Computed values

compound  space group  case  observed  theory  remark  result
ordered In0.5Ga0.5As  No. 156  (11-20)-plane biaxial strain: +0.75%  -  PET-MAD-S 1.6 (machine-learned potential)  -  softest optical mode frequency at q = 0 (negative if unstable) 54.80 cm-1
CoNi2Si6  P-3m1  +1.2% uniaxial strain along [0001]  -  GFN1-xTB (tight binding)  -  cell volume per atom 14.5 Å³/atom
Ti2ZrHfS8  No. 12  -  -  PET-OMAD-S (machine-learned potential)  -  softest optical mode frequency at q = 0 (negative if unstable) 68.50 cm-1
Mn6IrPd  P-6m2  +1.6% uniaxial strain along [0001], other dimensions held  -  DFT (PBE)  -  average nearest-neighbor distance 2.432 Å; shortest Ir–X distance (X in the first shell) 2.602 Å; d_max from Ir to its first coordination shell 2.614 Å
BiSbSe3  -  2D slab  -  DFT (PBE)  -  electron affinity χ 5.02 eV
Bi6TeSe5  P3m1  +2% biaxial strain in the (0001) plane  -  PBE+D3(BJ)  -  cell volume per atom 30.3 Å³/atom
As2Te3  -  2D slab  -  hybrid DFT (HSE06)  -  electron affinity χ 3.97 eV
ZnPb2CdO4  No. 99  P = 3 GPa  -  rev-vdW-DF2  doubtful: the gap is so narrow that the bands may be crossed or inverted  calculated minimum vertical band gap 0.632 eV
TiZrSr2O6  No. 123  P = 15 GPa  -  DFT (r2SCAN)  -  electron effective mass 0.61 m₀
fluorite CdF2  Fm-3m  at 8 GPa  CdF2 (Fm-3m) at ambient pressure: smallest direct gap 8.4 eV  rSCAN  -  calculated minimum vertical band gap 4.259 eV
SbFeO3  No. 161  spins antiparallel between neighbouring (0001) planes  -  DFT (LDA)  -  magnetic moment 0.00 Bohr magnetons per atom
Ag5CdSn2  Pmm2  +2% uniaxial strain along [100], other dimensions held  -  vdW-DF-cx  -  average DOS within approximately ±0.2 eV of the Fermi level 0.272 states/eV per atom; strain energy 3.466 meV/atom; applied uniaxial stress (σ > 0 for tension) 2.504 GPa
VNb4Si  No. 124  -  -  DFT (LDA)  -  average DOS within approximately ±0.4 eV of the Fermi level 1.160 states/eV per atom
NiLiO2  No. 74  -  -  DFT (PBE)  -  magnetic moment 0.07 Bohr magnetons per atom
Mn2ZnK2O6  No. 20  -  -  DFT (r2SCAN)  -  largest on-site spin moment 2.850 Bohr magnetons
CoPtNi6Si8  Pm  at 5 GPa  -  DFT (PBEsol)  -  lattice parameter a 5.092 Å; unit cell dimension b 3.341 Å; cell length c 11.15 Å; ρ_calc 7.274 g/cm^3; average nearest-neighbor distance 2.260 Å; shortest Pt–X distance (X in the first shell) 2.351 Å
Sn2SrPbO6  No. 123  -  -  DFT (r2SCAN)  -  Voigt–Reuss–Hill shear modulus 96.97 GPa; polycrystalline Young's modulus (Hill) 244.2 GPa; c11 313.3 GPa; c12 96.41 GPa; c13 96.35 GPa
monoclinic HfO2  No. 14  [100], [010] shear strain component = +1.8%  -  DFT (PBE)  -  mh* (harmonic average over directions) 2.442 m₀; strain energy 1.552 meV/atom; tangential stress 2.362 GPa
hydrophilite (CaCl2)  -  +2% equibiaxial strain in (100), other strain components zero  unstrained CaCl2 (Pnnm): band gap 10.5 eV (single crystal, XPS and quantum yield)  hybrid DFT (HSE06)  -  calculated minimum vertical band gap 6.898 eV
CoAg  No. 166  -  -  revPBE  -  average DOS within approximately ±0.2 eV of the Fermi level 0.994 states/eV per atom; average Fermi velocity 3.562 10⁵ m/s; spin polarisation near the Fermi level -70.86 %; largest on-site spin moment 1.815 Bohr magnetons
Li2TaNbO6  C2  -  -  LAK  doubtful  mh* (harmonic average over directions) 1.461 m₀
Al2PCl  No. 187  -  -  rev-vdW-DF2  -  ρ_calc 1.671 g/cm^3; average nearest-neighbor distance 2.477 Å; lattice parameter a 3.884 Å; cell length c 18.31 Å; average Al-site bond length (3 nearest neighbors) 2.477 Å
rocksalt CeO  -  (111)-plane biaxial strain: -0.5%  -  PBE+SOC  doubtful  average DOS within approximately ±0.2 eV of the Fermi level 1.577 states/eV per atom
ordered Ge0.4Si0.6  No. 160  -  -  Tersoff (force field)  -  cell volume per atom 21.0 Å³/atom